Simulation summary

Calculations on CuAu-ordered In0.5Ga0.5Sb (uniaxial [100] strain of -2.4%) with PBEsol (remark: without LO-TO splitting) yield an ω_max(Γ) of 208 cm-1.
With PET-OMat-S (machine-learned potential), we obtain for rock-salt LiI (external pressure of 3 GPa) a mean atomic volume of 24.2 Å³/atom. Experiment gives LiI (Fm-3m) at ambient pressure a volume of 27.00 Å³/atom (diffraction).
Calculations on C4 Pb5 Si3 [Pm] with PBE yield an average distance from the Pb site to its first coordination shell of 2.498 Å.
Calculations on Al1 Ga1 O3 [Pmn21] (ε_biax = +1% in the (001) plane, all other strains zero) with MACE-MPA-0 (machine-learned potential) yield an E_strained − E_unstrained of 1.903 meV atom⁻¹ and a mean in-plane stress σ∥ (positive = tensile) of 2.115 GPa.
With HSE06@PBE, we obtain for O3 Sr1 Zr1 [Pnma] ((001) plane strained biaxially by +1.5%) a calculated smallest valence-to-conduction band gap at the same k-point of 5.659 eV.
Calculations on Ge1 O6 Si2 [C222] (external pressure of 4 GPa) with rigid-ion Morse (force field) yield a mean atomic volume of 14.5 Å³/atom.
Calculations on Cd1 P2 V2 [P4mm] (external pressure of 10 GPa) with PBEsol yield an electronic DOS in a window of about ±0.2 eV centered on the Fermi energy of 0.611 states/eV per atom.
Calculations on Hf1 N5 Nb2 Zr2 [R3m] with MACE-MPA-0 (machine-learned potential) yield an incompressibility of 279 GPa.
With PBE, we obtain for O4 Si1 Ti1 [R3m] a mean atomic volume of 20.8 Å³/atom.
Calculations on Bi4 Eu3 Pd3 [I-43d] with PBE+U yield a cell parameter a of 10.36 Å.
Calculations on rock-salt YBi [Fm-3m] with LDA yield an electronic DOS in a window of about ±0.2 eV centered on the Fermi energy of 0.152 states/eV per atom and an average electron speed at the Fermi level of 7.371 10⁵ m/s.
With PBE+U, we obtain for Mg3NiAs2O9 [C2/m] a cell parameter a of 10.47 Å, a lattice constant b of 8.342 Å, a cell length c of 9.849 Å and an angle between the a and c axes of the conventional cell of 120.0 deg.
With PBEsol, we obtain for Cl1 La1 O1 [P4/nmm] a total (electronic + ionic) dielectric constant of 15.4. When Cl1 La1 O1 (P4/nmm) is measured, the static permittivity is 10.8 (nanostructure, along c).
Calculations on Fe5 O8 Zn1 [F-43m] (uniaxial [110] strain of +1.2%) with PBE yield a density ρ of 5.159 g/cm^3, an average nearest-neighbor distance ⟨dNN⟩ of 1.964 Å, a d_min(Zn–first shell) of 1.969 Å, a longest Zn–X distance (X = first-shell neighbor) of 1.972 Å and a mean lateral strain ε_lat of -0.405 %.
Calculations on Ge1 Hg2 Se4 [Aem2] with r2SCAN yield an electronic DOS in a window of about ±0.4 eV centered on the Fermi energy of 0.072 states/eV per atom.
With PBEsol, we obtain for Al2 W1 [Fm-3m] a mean atomic volume of 18.7 Å³/atom.